Compound, Space group, System, Theory, Remark, Result, experimental value
SrAgSeCl, P4/nmm, -, PBEsol, -, average volume per atom 23.4 Å³/atom, -
wurtzite ZnSe, P63mc, at 2 GPa, PBE, -, average electron effective mass 0.10 mₑ, ZnSe (F-43m) at ambient pressure: electron mass = 0.14 m_e (298 K)
BaMnAu2, No. 123, under biaxial strain of -0.5% in the (110) plane, PBEsol, -, density of electronic states g(E) within roughly 0.2 eV on either side of the Fermi level 0.662 states/eV per atom; ⟨v_F⟩ 4.833 10⁵ m/s; spin polarization around the Fermi energy -42.67 %; largest local magnetic moment (spin contribution) 3.866 Bohr magnetons; E_strained − E_unstrained 0.574 meV atom⁻¹; mean in-plane stress σ_∥ (positive = tensile) -0.744 GPa, -
HfGeTi2O8, No. 25, under biaxial strain of -1% in the (001) plane, r²SCAN+rVV10, doubtful, unit-cell parameter c 11.63 Å, -
γ′-TiCo3, -, -, PBEsol, -, average volume per atom 11.1 Å³/atom, volume = 11.80 Å³/atom (diffraction)
InN, No. 225, fixed PrN cell, LDA, -, ⟨v_F⟩ 3.659 10⁵ m/s, -
K2GeAs2, No. 72, under biaxial strain of +2% in the (001) plane, PBEsol, -, a 7.082 Å; lattice parameter b 13.54 Å; unit-cell parameter c 6.518 Å; mass per unit volume 3.196 g/cm³; mean distance to the closest neighbouring atom 2.856 Å; shortest K–neighbor distance in the first coordination shell 3.439 Å, "K2GeAs2 (Ibam): a = 7.028, b = 13.292, c = 6.548 Å (diffraction, on the paper's own axes)"
GeSi7, R3m, -2.25% biaxial strain in the (0001) plane, PBEsol, -, average volume per atom 19.7 Å³/atom, -
ordered SnS0.5Se1.5, No. 156, "-2.25% biaxial strain parallel to (0001), zero out-of-plane strain", mBJ, doubtful, hole eff. mass (directional harmonic avg.) 0.587 mₑ, -
Ca3AsPO8, No. 160, fixed Ca3SbPO8 cell, PBEsol, -, calculated minimum direct energy gap 3.972 eV, -
LaFeNi4, No. 187, under biaxial strain of +2.25% in the (0001) plane, PBE, -, net spin moment 0.66 μB/atom, -
AlH3, No. 167, -, MACE-MPA-0 (machine-learned potential), -, average volume per atom 8.9 Å³/atom, "AlH3 (Pnnm): volume = 9.52 Å³/atom (293 K, diffraction)"
Fe2Co3Ni3, No. 166, -, PBE, -, density of electronic states g(E) within roughly 0.2 eV on either side of the Fermi level 1.446 states/eV per atom; spin polarization around the Fermi energy -79.04 %; largest local magnetic moment (spin contribution) 2.735 Bohr magnetons, -
PSe, No. 164, -, PBE+D3(BJ), -, a 3.586 Å; unit-cell parameter c 20.77 Å; mass per unit volume 4.734 g/cm³; mean distance to the closest neighbouring atom 2.509 Å; shortest P–neighbor distance in the first coordination shell 2.357 Å; maximum distance from P to its first-shell neighbors 2.650 Å, -
InGa5N6, No. 146, under biaxial strain of +0.8% in the (11-20) plane, PBE, -, a 5.709 Å; unit-cell parameter c 16.12 Å; mass per unit volume 6.033 g/cm³; mean distance to the closest neighbouring atom 1.989 Å; shortest In–neighbor distance in the first coordination shell 2.149 Å; maximum distance from In to its first-shell neighbors 2.156 Å, -
TaVO5, No. 12, under biaxial strain of +1% in the (001) plane, PET-OMat-S (machine-learned potential), -, average volume per atom 17.0 Å³/atom, unstrained TaVO5 (Pnma): volume = 16.19 Å³/atom (diffraction)
ordered HgS0.25Se0.75, No. 156, -, SCAN, -, average volume per atom 28.3 Å³/atom, -
WMo3S8, Cm, +2% uniaxial strain along [010], GFN1-xTB (tight binding), doubtful: it relaxed to a cell whose proportions differ from the given one's by over 8%, E_strained − E_unstrained 3.178 meV atom⁻¹; uniaxial stress (tension positive) 2.849 GPa, -
GeSb2Te4, -, nanosheet, HSE06@PBE, -, calculated VBM–CBM gap 0.69 eV, -
HfTa2TiSi4, Pmmm, at 10 GPa, PET-OMat-S (machine-learned potential), -, average volume per atom 15.1 Å³/atom, -
La2TiGaO6, No. 123, -, PET-OMat-S (machine-learned potential), -, lowest optical-branch frequency at the BZ center (negative for an imaginary mode) -25.92 cm-1, -
Sb2Se2Te, No. 166, -, HSE06@PBE, -, calculated VBM–CBM gap 0.51 eV, -
AuMn, No. 129, -, PBEsol, not the ground state, mass per unit volume 13.60 g/cm³; mean distance to the closest neighbouring atom 2.653 Å; a 3.284 Å; unit-cell parameter c 5.705 Å; average Mn-site bond length (12 nearest neighbors) 2.825 Å, -
Fe2CoPd, No. 47, -, PBEsol, -, a 2.675 Å; lattice parameter b 3.405 Å; unit-cell parameter c 5.352 Å; mass per unit volume 9.438 g/cm³; mean distance to the closest neighbouring atom 2.501 Å, -